Simulation summary

Compound & Symmetry & Case & Theory & Calculated energy gap [eV] & expt. \\
\hline
In3P2As & P3m1 & +1.5% biaxial strain in the (0001) plane & DFT-PBE & 0.28 & - \\
NaGaH$_4$ (sodium gallium hydride) & P4$_2$/nmc, #137 & - & HSE06@PBE & 4.73 & - \\
wurtzite InP & - & - & HSE06@PBE & 1.16 & InP (P63mc): band gap = 1.42 eV (nanostructure, 300 K, photoluminescence) \\
PdMoS$_4$ (palladium molybdenum sulfide) & Imma, #74 & - & r2SCAN+rVV10 & 0.00 & - \\
TiGeO$_4$ & P2$_1$/c, #14 & - & HSEsol & 3.10 & - \\
Zn$_4$Te$_3$S & Cm, #8 & +3% axial strain along [010] at fixed cross-section & HSE06@PBE & 1.40 & - \\
Al$_4$P$_2$AsSb & P$\bar{4}$2m, #111 & -3.6% [110] uniaxial strain & GW (G₀W₀@PBE) & 0.80 & - \\
In2GaAlAs4 & Pmm2 & - & DFT-HSE06 & 1.13 & - \\
TiCr$_3$Al$_2$C$_2$ (titanium chromium aluminum carbide) & P3m1, #156 & - & rSCAN & 0.00 & - \\
Zr2SSe3 & P3m1 & - & DFT (LDA) & 0.17 & - \\
Al$_3$PN$_2$ & Cmc2$_1$, #36 & -4.5% axial strain along [001] at fixed cross-section & DFT-PBE & 2.17 & - \\
M-type LuTaO$_4$ & - & - & HSE03 & 5.38 & - \\